In₂GaP₂As (space group No. 164) by HSE06 (remark: doubtful: it includes the strain energy of another functional's geometry) => ΔHf -0.01 eV atom⁻¹
SrInN(100) surface (space group No. 129), thickness t = 9.6 Å by PBEsol (remark: doubtful) => mean density of states in a window of roughly ±0.2 eV centred on EF 0.259 states/eV per atom
Sr2ZnGa2 (space group C2/m), neutral Ga vacancy (9-fold site), 30-atom cell by r2SCAN => mean density of states in a window of roughly ±0.4 eV centred on EF 0.566 states/eV per atom
RbAg₃Te₂ (space group No. 2), Mn dopant on an Ag site (next to 7 Ag and 3 Te), 1 of 18 replaced by r2SCAN => a-axis length 4.568 Å, cell length b 9.079 Å, lattice parameter c 9.413 Å, average distance from the impurity site to the 10 nearest atoms 3.026 Å, relative variation of the volume per atom -0.043 %
ScZn₃GaO₆ (space group No. 160), neutral O vacancy (site 3 of 6), 33-atom supercell by HSE06 => calculated maximum bandgap in the neighbourhood of the Fermi energy 1.761 eV, calculated energy separation between the highest filled and lowest empty states 1.761 eV
CdHgSe2 (space group Cm) by HSE06 => ΔHf -0.53 eV atom⁻¹
CoNi(112̄0) surface (space group No. 187), thickness t = 4.9 Å by BEEF-vdW => mean density of states in a window of roughly ±0.2 eV centred on EF 1.479 states/eV per atom, spin polarization ratio near the Fermi energy -76.56 %, maximum local spin moment 1.956 μ_B
ZrWMoS₆, neutral S vacancy (next to 1 Mo and 2 Zr) in a sheet, 27-atom supercell by HSE06 => calculated maximum bandgap in the neighbourhood of the Fermi energy 0.567 eV, calculated energy separation between the highest filled and lowest empty states 0.151 eV
ordered Ga₀.₄Al₀.₆N (space group No. 139) by HSE03 => calculated electronic band gap 3.22 eV; vs experimental value: Ga0.4Al0.6N (alloy, P63mc): band gap = 5.0 eV (film, 10 K, band-edge photoluminescence peak)
α-Ti₂O₃, Mn dopant on a Ti site, 1 of 16 replaced by HSE06 => maximum local spin moment 4.478 μ_B
Ir₂CuZn₃ (space group No. 10) by PBEsol (remark: doubtful: it relaxed to a cell whose proportions differ from the given one's by over 8%) => mean atomic volume 13.1 Å^3/atom
ordered ScSe₀.₇₅S₀.₂₅ (space group No. 65), Cl dopant on a Se site (site 2 of 2), 1 of 12 replaced by r2SCAN => substitution energy 1.08 eV
Zn2Cr3O8 (space group C2/m), (100) surface, 14.2 Å film by rMS-RPBEl (remark: doubtful: it includes the strain energy of another functional's geometry) => E_surf 0.34 J/m^2
TiTaCo₂Al₂Ni₂ (space group No. 8) by PBEsol (remark: doubtful: the cell and its end members may not have kept one structure) => excess enthalpy over a mechanical mixture of Pmm2 TiTaCo₂Al₄ and Pmm2 TiTaCo₂Ni₄ -12.27 meV per atom
ordered Hf₁.₅Zr₀.₅N (space group No. 12), neutral interstitial H atom, 36-atom supercell by r2SCAN => mean density of states in a window of roughly ±0.4 eV centred on EF 0.575 states/eV per atom
Pb₅SnS₄Se₂(101̄0) surface (space group No. 164), thickness t = 10.9 Å by WC => IP 4.60 eV